formula, symmetry, system, functional, remark, result, experimental value
Hf6Sb2V, "P-62m, no. 189", P = 3 GPa, PBEsol+DMFT, -, maximum dynamically screened moment of a d shell in the paramagnetic state 0.263 μB; instantaneous d-shell moment (maximum over sites) 1.879 μB; quasiparticle mass renormalisation 1.068, -
BaCdGa2Zn, "I-4m2, no. 119", -, BLYP, -, density of states within about 0.2 eV of the Fermi energy 0.405 states/eV per atom, -
Zr2I5Br, Amm2, -, HSE06+D3(BJ), -, average volume per atom 34.9 Å^3/atom, -
Y2MgAl, P4/mmm, -, PBEsol, -, average volume per atom 24.5 Å^3/atom, -
Mg2S4SeZn3, "Imm2, no. 44", -, PET-OMAD-S (machine-learned potential), -, formation energy from the elements -1.01 eV per atom, -
CoY3Zn2, "P4/mmm, no. 123", -, LDA, doubtful: it includes the strain energy of another functional's geometry, formation energy from the elements -0.22 eV per atom, -
CoGeHf2, "P21/m, no. 11", -, PBEsol, -, average volume per atom 16.8 Å^3/atom, -
CS14, "R-3m, no. 166", P = 0.5 GPa, HSE06+D3, -, average volume per atom 26.0 Å^3/atom, CS14 (R-3m) at ambient pressure: volume 25.30 Å³/atom (diffraction)